DFT results

MACE-MPA-0 (machine-learned potential) run on alpha-trisilicon tetranitride, under biaxial strain of -0.8% in the (0001) plane finished: mean atomic volume = 10.5 Å³/atom [experiment: unstrained Si3N4 (P31c): volume = 10.49 Å³/atom (diffraction)]
DFT-PBE run on niobium(IV) oxide (NbO₂) [Fm-3m, no. 225] finished: DOS within ~0.2 eV of E_F = 1.143 states/eV per atom, ⟨v_F⟩ = 1.937 10⁵ m/s